| crystal | symmetry | functional | refractive index | birefringence | experimental value |
|---|---|---|---|---|---|
| Cu3TaTe3Se | R3m | r²SCAN, of the electrons alone | 2.824 | 0.071 | - |
| TlUVO6 | P21/c, monoclinic | r²SCAN, of the electrons alone, at long wavelengths | 2.107 | 0.221 | - |
| RbTaB2O6 | Ima2 | r²SCAN, of the electrons alone, at long wavelengths | 1.772 | 0.043 | - |
| Cs2Mg3W4O16 | I-42d, tetragonal | r²SCAN, of the electrons alone, at long wavelengths | 1.595 | 0.028 | - |
| AgAuS | Cmcm, orthorhombic | r²SCAN, of the electrons alone, at long wavelengths | 2.964 | 0.171 | - |
| Sr2NCl | R-3m | r²SCAN, of the electrons alone, at long wavelengths | 2.072 | 0.094 | - |
| NaAuS2 | P4/mbm | r²SCAN, of the electrons alone, at long wavelengths | 2.649 | 1.033 | - |
| Ti3O4F4 | Cmmm, orthorhombic | r²SCAN, of the electrons alone, at long wavelengths | 2.114 | 0.681 | - |
| Li2CdTiO4 | I-42m, tetragonal | r²SCAN, of the electrons alone, at long wavelengths | 1.904 | 0.121 | - |
| BaB2O4 | R-3c | r²SCAN, of the electrons alone, at long wavelengths | 1.620 | 0.119 | refractive index 1.6776 (α, single crystal, at 533 nm, in the basal plane), size of the birefringence 0.15 (α, single crystal, at 266 nm) |
| Na3BO3 | Cmc21 | r²SCAN, of the electrons alone, at long wavelengths | 1.535 | 0.068 | - |
| PbMgSe2 | R-3m, rhombohedral | r²SCAN, of the electrons alone | 3.050 | 0.167 | - |
| Li3VO4 | P63mc, hexagonal | r²SCAN, of the electrons alone, at long wavelengths | 1.737 | 0.057 | - |
| ThTi2O6 | C2/m | r²SCAN, of the electrons alone, at long wavelengths | 2.248 | 0.105 | - |
| CsTiF5 | P4/mmm | PBEsol, of the electrons alone, at long wavelengths | 1.519 | 0.002 | - |
| SmScO3 | Pnma, orthorhombic | r²SCAN, of the electrons alone, at long wavelengths | 2.114 | 0.057 | SmScO3 (Pnma): refractive index 2.07 (film, ellipsometry at 400 nm) |